DFT results

* B1 indium(III) nitride: revPBE (remark: without LO-TO splitting) top zone-centre optical mode 239 cm-1 [expt.: InN (F-43m): highest zone-centre phonon = 457 cm⁻¹ (film, Raman scattering)]
* Ti3W3Al2C4 (P3m1, trigonal): optB86b-vdW ΔE_f -0.55 eV atom⁻¹
* MnSnNBi (P3m1, trigonal): MACE-MPA-0 (machine-learned potential) (remark: not the ground state; doubtful: it relaxed to a cell whose proportions differ from the given one's by over 8%; without LO-TO splitting) top zone-centre optical mode 493 cm-1
* orthorhombic dimolybdenum carbide, +1.5% [100] uniaxial strain: PET-MAD-S 1.6 (machine-learned potential) E(ε) − E(0) 1.863 meV atom⁻¹, uniaxial stress σ (positive in tension) 3.070 GPa
* Cd4SSe2Te (P3m1, trigonal), ordered, space group P3m1, 20% unlike pairs: GGA-PBEsol energy relative to the P3m1 ordering with 40% unlike pairs 0.561 meV atom⁻¹
* ordered W0.75Mo0.25Si2 (C2/m, monoclinic), at a pressure of 2 GPa: GGA-PBEsol maximum first-shell bond length around tungsten 2.614 Å, change in cell volume -0.854 %
* SnGeSe2, sheet: rev-vdW-DF2 valence band maximum below the vacuum level 4.95 eV
* PdCoOS (R3m, rhombohedral): GGA-PBE (remark: doubtful) mean density of states in a window of roughly ±0.2 eV centred on E_F 0.368 states/eV per atom